First-principles data

| formula | symmetry | case | method | remark | result | measured |
|---|---|---|---|---|---|---|
| Li2TeO3 | Cc | - | MACE-MPA-0 (machine-learned potential) | - | formation energy -1.73 eV atom⁻¹ | - |
| BaMnAsCl | Cm | - | HSE06 | - | magnetization M 0.00 μ_B/atom | - |
| monoclinic Ta5TiC3Si3 | Cm | -1.5% biaxial strain in the (001) plane | RPBE | - | mean density of states in a window of roughly ±0.4 eV centred on E_F 0.410 states/eV per atom | - |
| Ba3SSe2 | P-6m2 | - | PET-OMat-S+D3(BJ) (machine-learned potential) | - | bulk elastic modulus 39 GPa | - |
| SiGe | Pm | +1.6% uniaxial strain along [010] | optB86b-vdW | - | strain energy per atom 2.448 meV per atom; uniaxial tensile stress (negative in compression) 2.221 GPa | - |
| HfGeO4 | I41/a | - | HSE06@PBE | - | computed band gap E_g 6.26 eV | - |
| trigonal YNdO3 | P3m1 | - | PBE | - | volume 14.6 Å^3/atom | - |
| monoclinic ordered CuIn0.5Ga0.5O2 | C2/m | +1% uniaxial strain along [001] | PBEsol | doubtful | orientationally averaged effective hole mass (harmonic average) 2.444 m_e | - |
| In2ScAlN4 | I-4 | on the lattice of In2GaAlN4 | r²SCAN | - | average electron effective mass 0.34 m_e | - |
| SnPtS4 | - | free-standing 2D crystal | PBEsol | - | computed band gap E_g 1.20 eV | - |
| rhombohedral dimolybdenum nitride | R-3m | - | rev-vdW-DF2 | - | volume 12.1 Å^3/atom | Mo2N (I41/amd): volume = 11.76 Å³/atom (diffraction) |
| ScNiSi3 | Cmmm | - | PBE | - | maximum spin magnetic moment on a single atom 0.000 μ_B | - |
| tetragonal ordered Ga0.6Al0.4N | I-4m2 | +2% uniaxial strain along [100] | PBE+D3(BJ) | - | computed lowest direct bandgap 2.193 eV | Ga0.6Al0.4N (alloy, wurtzite, P63mc): band gap = 4.22 eV (film, 295 K, optical transmission) |
| hexagonal tungsten mononitride | P-6m2 | - | r²SCAN | - | mean density of states in a window of roughly ±0.2 eV centred on E_F 0.476 states/eV per atom; mean magnitude of the group velocity on the Fermi surface 7.539 10⁵ m/s | - |
| rhombohedral ordered Cd0.5Zn0.5GeO3 | R3 | - | RPBE+D3 | - | formation energy -1.47 eV atom⁻¹ | - |
| trigonal HfZr2O6 | P-3m1 | - | PBEsol | - | cell length a 3.572 angstrom; lattice parameter c 8.750 angstrom; ρ_calc 7.848 g cm⁻³; average distance from each atom to its closest neighbor 2.180 angstrom | - |
| trigonal CdZn2S2Se | P3m1 | - | PBE+D3(BJ) | - | orientationally averaged effective hole mass (harmonic average) 0.355 m_e | - |
| rhombohedral ordered Cd0.6Hg0.4S0.6Se0.4 | R3m | - | PET-MAD-S 1.6+D3(BJ) (machine-learned potential) | - | bulk elastic modulus 56 GPa | - |
| orthorhombic RuCo2PtAl4 | Cmmm | - | SevenNet-0 (machine-learned potential) | - | G_Hill 54.71 GPa; E_VRH 150.0 GPa; isotropic Poisson ratio (VRH) 0.371; longitudinal wave speed c_L in a polycrystal 5.617 km s⁻¹; S-wave velocity of the polycrystalline material 2.545 km s⁻¹; Debye temperature Θ_D from the average sound velocity 365.0 K | - |
| cubic MoSTe | F-43m | - | PBEsol | - | bulk elastic modulus 62 GPa | - |
| Ti2GaAl | Pmmm | +1% biaxial strain in the (001) plane | LDA | - | computed band gap E_g 0.00 eV | - |
| InGa2As3 | C222 | - | PBE | - | formation energy -0.30 eV atom⁻¹ | - |
| monoclinic ordered Sn0.125Si0.875C | Cm | at 6 GPa | HSE06@PBE | - | computed lowest direct bandgap 2.591 eV | - |
| rhombohedral Ga2Al2BP5 | R3m | - | PBE | - | volume 19.1 Å^3/atom | - |